We ran PBEsol on CoGeO3 in Cmcm (remark: not the ground state) and found that its volume is 9.4 Å³/atom. When CoGeO3 (C2/c) is measured, the volume is 11.11 Å³/atom (diffraction). We ran PET-OMat-S (machine-learned potential) on Li3TaO4 in Pm and found that its volume is 12.4 Å³/atom. When Li3TaO4 (C2/c) is measured, the volume is 9.43 Å³/atom (293 K, diffraction). When orthorhombic K2SiAsP in Ima2, orthorhombic (ε_[001] = -0.8%, uniaxial) is calculated with r²SCAN, the volume is 28.3 Å³/atom. We ran MACE-MPA-0 (machine-learned potential) on cubic SrO2 in Pa-3, cubic and found that its volume is 16.0 Å³/atom. In experiments on SrO2 (I4/mmm), the volume is 13.76 Å³/atom (diffraction). We ran r²SCAN on orthorhombic Lu8AsPS4 in Amm2, orthorhombic and found that its volume is 21.2 Å³/atom. We ran PBEsol on tetragonal CaInAlSe4 in I-4, tetragonal ((100) plane strained biaxially by +1%) and found that its volume is 27.9 Å³/atom. We ran r²SCAN on tetragonal ordered Ni3Si0.5Ge0.5 in P4/mmm, tetragonal (ordered P4/mmm structure with 67% unlike-atom pairs) and found that its volume is 10.7 Å³/atom. We ran LDA+U on Cs2UO2Cl4 in C2/m and found that its volume is 26.4 Å³/atom. Experiment gives Cs2UO2Cl4 (C2/m) a volume of 29.24 Å³/atom (diffraction).